Calculated properties

compound; space group; case; experimental value; method; remark; result
BaSrCa4SeTe5; Cm; 1 + 1 superlattice; -; PET-OMAD-S+D3(BJ) (machine-learned potential); -; "shear modulus (Hill average) 25.17 GPa; Young's modulus (Hill average) 62.91 GPa; highest zone-centre vibration of the computed cell 212.4 cm⁻¹; Poisson's ratio (Hill average) 0.250; longitudinal speed of sound in a polycrystal 3.922 km/s; transverse speed of sound in a polycrystal 2.265 km/s"
Eu4As2O; I4/mmm; -; -; HSE06; -; magnetic moment 4.0 μB/atom
MgMnW2O8; P2; 1 + 1 superlattice; -; r²SCAN; not the ground state; magnetic moment 0.4 μB/atom
CoNiIr4Si4; P-3m1; 1 + 1 superlattice; -; r²SCAN; -; "density 12.50 g/cm³; mean distance to the nearest neighbour 2.376 Å; lattice constant a 3.916 Å; lattice constant c 9.992 Å; mean distance from Ni to its 6 nearest neighbours 2.444 Å; mean distance from Co to its 6 nearest neighbours 2.432 Å"
NiIrGe2; Pmc21; 1 + 1 superlattice; -; LAK; -; formation energy -0.3 eV/atom
Ti; Im-3m; -; volume 17.68 Å³/atom (298 K, diffraction); rSCAN; -; volume 17 Å³/atom
cubic perovskite LaAlO3; -; -; LaAlO3 (amorphous): band gap 5.6 eV; evGW0@r2SCAN; -; computed band gap 5.1 eV
CoIn2; P4/mmm; -; -; SevenNet-0 (machine-learned potential); -; "shear modulus (Hill average) 23.11 GPa; Young's modulus (Hill average) 64.14 GPa; elastic constant C11 123.8 GPa; elastic constant C12 67.28 GPa; elastic constant C13 78.37 GPa; elastic constant C33 176.5 GPa"
InAu2Bi; Amm2; -; -; BEEF-vdW; -; formation energy -0.1 eV/atom
Mg2CoCd3; R-3m; -; -; HSE06; -; "density of states within about 0.4 eV of the Fermi level 0.238 states/eV per atom; spin polarisation near the Fermi level -9.12 %; largest spin moment on one atom 1.975 μB"
Cu2GeTeSe2; Cmc2_1; -; -; rSCAN; -; formation energy -0.2 eV/atom
CrSCl; -; sheet, two layers, turned 180°, Cl over Cl; -; LAK; -; magnetic moment 1.0 μB/atom
C15 ScAl2; Fd-3m; -; formation enthalpy -141.6 kJ/mol (reaction calorimetry); SevenNet-0 (machine-learned potential); -; formation energy -0.5 eV/atom
Hf2CoPt; P2_1/m; -; -; N12; -; density of states within about 0.4 eV of the Fermi level 0.706 states/eV per atom
WRh2Ni; Amm2; -; -; AM05; -; computed band gap 0.0 eV
CaAu2Sn2; C2/m; -; -; PET-MAD-S 1.6 (machine-learned potential); -; "shear modulus (Hill average) 16.53 GPa; Young's modulus (Hill average) 45.91 GPa; highest zone-centre vibration of the computed cell 163.7 cm⁻¹; Poisson's ratio (Hill average) 0.389; longitudinal speed of sound in a polycrystal 3.158 km/s; transverse speed of sound in a polycrystal 1.348 km/s"
Mg2YSi2; I4/mmm; -; -; WC; doubtful: it includes the strain energy of another functional's geometry; formation energy -0.4 eV/atom
BaPtRuGe2; I-4m2; -; -; r²SCAN; -; "density 8.884 g/cm³; mean distance to the nearest neighbour 2.661 Å; lattice constant a 4.201 Å; lattice constant c 12.26 Å; mean distance from Pt to its 4 nearest neighbours 2.460 Å"
TaNbSe2S2; Cm; 1 + 1 superlattice; -; rMS-RPBEl; doubtful: it includes the strain energy of another functional's geometry; formation energy -0.8 eV/atom
Sc6SiGeS4; Pmmm; 1 + 1 superlattice; -; PBEsol; -; volume 18 Å³/atom
InSn; P-6m2; 1 + 1 superlattice; -; r²SCAN; -; volume 27 Å³/atom
Nb2Co3Ge; P6_3/mmc; -; -; PBEsol+DMFT; -; computed band gap 0.0 eV
TiNbPt2Si2; P2_1/c; 2 + 2 superlattice; -; PBEsol; -; formation energy -1.0 eV/atom
CoPd2InSb; P-6m2; -; -; LDA; -; "density of states within about 0.4 eV of the Fermi level 0.727 states/eV per atom; spin polarisation near the Fermi level -2.59 %"
2H-AgGaO2; -; -; AgGaO2 (β, cristobalite type): band gap 2.18 eV; SCAN; -; computed band gap 1.0 eV
RhAuCd4; P4/mmm; -; -; PBEsol; -; formation energy 0.0 eV/atom
PtNi4; I4/m; -; -; PET-OMat-S (machine-learned potential); -; volume 12 Å³/atom
AuB2; P6/mmm; -; -; TPSS; -; density of states within about 0.4 eV of the Fermi level 0.328 states/eV per atom
Hf2Ti3Rh; R-3m; -; -; SevenNet-0 (machine-learned potential); -; volume 18 Å³/atom
LiTaO2; P6_3/mmc; -; -; r²SCAN; -; formation energy -2.6 eV/atom
LiTlCl4; C2/m; -; -; r2SCAN+D3(BJ); -; volume 24 Å³/atom
Cd3Zn3SeSTe4; Pm; 1 + 1 superlattice; -; r²SCAN; -; "density 5.508 g/cm³; mean distance to the nearest neighbour 2.581 Å; lattice constant a 7.560 Å; lattice constant b 4.324 Å; lattice constant c 10.65 Å; β of the conventional cell 90.01 °"